First-principles data

formula, symmetry, system, method, remark, computed band gap [eV], experiment
TiTaGe2Si2, C2, "(100) surface, 6.4 Å film", rev-vdW-DF2, -, 0.00, -
hexagonal Na3Sb, P63/mmc, "(0001) surface, 14.3 Å film", SCAN, -, 0.97, "bulk Na3Sb (α, P63/mmc): band gap = 1.1 eV"
MgZn4S3O2, Imm2, -, optB88-vdW, -, 0.88, -
(110) zinc-blende aluminium phosphide surface, F-43m, 3.9 Å slab, HSE06@PBE, -, 3.11, bulk AlP (F-43m): band gap = 2.45 eV (300 K)
TaWN2, Pmn21, -, GGA-PBE, -, 0.00, -
Ga2CO, R3m, "(11-20) surface, 6.6 Å film", GGA-PBE, doubtful: the gap is so narrow that the bands may be crossed or inverted, 0.13, -
(100) orthorhombic copper germanium selenide surface, -, 4.0 Å slab, PBE+D3(BJ), -, 0.54, bulk Cu2GeSe3 (Imm2): band gap = 0.8 eV (thermal gap)
orthorhombic YScIn2N4, Pmm2, -, GW (G0W0@PBE), -, 2.22, -
rhombohedral GeBi2Te4, R-3m, "2D sheet, 2 layers thick", optB88-vdW, -, 0.64, bulk GeBi2Te4 (R-3m): band gap = 0.18 eV
orthorhombic cesium triiodide, Pnma, -, optB88-vdW, -, 1.52, band gap = 1.79 eV (single crystal)
InAl2P3, P3m1, "(11-20) surface, 6.0 Å film", LDA, -, 0.55, -
LiGaO2, Pna21, -, HSE06@PBE, -, 5.02, "band gap = 5.6 eV (powder, optical band gap)"